## SnC2N2S2 (No. 2)
r2SCAN+rVV10 results
cell parameter a: 4.818 Å
unit cell dimension b: 5.679 Å
lattice constant c: 10.24 Å
expt.: a = 4.924 Å (single crystal, single-crystal X-ray diffraction, on the paper's own axes)